With DFT-PBEsol, we obtain for ordered Cd0.875Zn0.125S (P3m1) (+1.6% isotropic strain within the (11-20) plane) a volume of 24 Å³ per atom.
Calculations on KAlTi2O6 (Pmm2) with DFT-PBEsol (remark: doubtful) yield a mean electron mass of 2.85 electron masses.
With PBE+U, we obtain for Cu4VO4 (P-1) a largest spin moment on one atom of 1.080 μB.
With PW91, we obtain for HfZrTi4N6 (C2/m) a volume of 11 Å³ per atom.
Calculations on β-Ti with DFT (LDA) yield a volume of 16 Å³ per atom. Experiment gives it a volume of 17.68 Å³/atom (298 K, diffraction).
With PBE0@PBE, we obtain for Ca4HfN4 (P-1) a calculated smallest direct gap of 3.047 eV.
Calculations on beta-H2NiO2 (+0.75% isotropic strain within the (0001) plane) with rev-vdW-DF2 yield a lowest optical phonon at the zone centre (negative if imaginary) of 311.6 cm⁻¹.
Calculations on ordered Hf0.5Ti0.5Te2 (Cmmm) with MACE-MPA-0 (machine-learned potential) yield an energy of formation of -0.6 eV per atom.
Calculations on Heusler FeCo2In (uniaxial strain ∥ [111]: +1%) with DFT-PBE (remark: doubtful) yield a density of states within about 0.2 eV of the Fermi level of 0.350 states/eV per atom and a spin polarisation near the Fermi level of 17.18 %.
Calculations on Sc2GaP3 (P-6m2) with DFT-PBEsol yield a density of states within about 0.2 eV of the Fermi level of 0.239 states/eV per atom.
With GFN1-xTB (tight binding), we obtain for W2MoS3Se3 (Cm) (+1.5% (001) biaxial strain, out-of-plane dimension fixed) an energy relative to the unstrained cell of 5.099 meV/atom and a mean in-plane stress, positive in tension of 2.933 GPa.
With DFT-PBE, we obtain for Na4SiO4 (P-1) a longest distance from Na to its first shell of neighbours of 2.505 Å.
Calculations on Pd3AgSn (R3m) with PET-OMat-S (machine-learned potential) yield a bulk modulus of 100 GPa.
With DFT-PBEsol, we obtain for TiN (+0.8% isotropic strain within the (111) plane) a density of states within about 0.2 eV of the Fermi level of 0.411 states/eV per atom, a mean Fermi velocity of 7.173 10⁵ m/s, an energy relative to the unstrained cell of 2.038 meV/atom and a mean in-plane stress, positive in tension of 4.531 GPa.
With DFT-PBE, we obtain for In3Ga3As5Sb (Cm) (uniaxial strain ∥ [010]: +2.25%) a volume of 28 Å³ per atom.
With r2SCAN+D3(BJ), we obtain for AlB3N2P2 (P3m1) (-1.2% isotropic strain within the (0001) plane) (remark: doubtful) an energy relative to the unstrained cell of 6.468 meV/atom.
Calculations on ZrSiO4 (Pmc2_1) with DFT-PBEsol (remark: doubtful) yield a mean electron mass of 1.47 electron masses.
Calculations on MnCoPd3Ni3 (P-4m2) (-2% uniaxial strain along [001]) with DFT-PBEsol yield a volume of 12 Å³ per atom.
Calculations on FeCoPdMn (Pmmm) with SevenNet-0 (machine-learned potential) (remark: doubtful: it relaxed to a cell whose proportions differ from the given one's by over 8%) yield a shear modulus (Hill average) of 67.84 GPa, a Young's modulus (Hill average) of 182.0 GPa, a Poisson's ratio (Hill average) of 0.341, a longitudinal speed of sound in a polycrystal of 5.481 km/s, a transverse speed of sound in a polycrystal of 2.690 km/s and an elastic Debye temperature of 390.4 K.
Calculations on PtPdGeSi (P2_1/m) with optB88-vdW (remark: doubtful: it includes the strain energy of another functional's geometry) yield an energy of formation of -0.4 eV per atom.
Calculations on InGaSb2N4 (Pm) (on the lattice of InGaAl2N4) with DFT (LDA) yield a calculated band gap of 0.0 eV.
Calculations on FeSe (R-3m) with DFT (LDA) yield a net moment of 0.0 μB per atom.
Calculations on ordered Mg0.25Zn0.75S0.75Te0.25 (P3m1) (+3% uniaxial deformation along [11-20], cell otherwise fixed) with MACE-MPA-0 (machine-learned potential) yield an energy relative to the unstrained cell of 5.156 meV/atom and a uniaxial stress, positive in tension of 2.324 GPa.
With DFT-r2SCAN, we obtain for ordered In0.625Al0.375N (C2/m) (+0.5% isotropic strain within the (010) plane) a lattice constant a of 11.00 Å, a lattice constant b of 6.275 Å, a lattice constant c of 5.459 Å, a density of 7.163 g/cm³, a mean distance to the nearest neighbour of 2.169 Å and a shortest distance from N to its first shell of neighbours of 2.113 Å.